Task: estimate the r2SCAN+rVV10 result for 3R-tantalum(IV) selenide.
Answer: volume 22.4 Å³/atom
Measurements on TaSe2 (P63/mmc) find a volume of 21.75 Å³/atom (diffraction).

Task: estimate the r2SCAN+rVV10 result for Y4SnN3 [P63/mmc].
Answer: volume 17.5 Å³/atom

Task: estimate the r2SCAN+rVV10 result for Cs2HgNiCl6 [I4/mmm].
Answer: volume 26.1 Å³/atom

Task: estimate the HSE06 hybrid DFT result for Hg3TeS2 [Cc].
Answer: volume 28.8 Å³/atom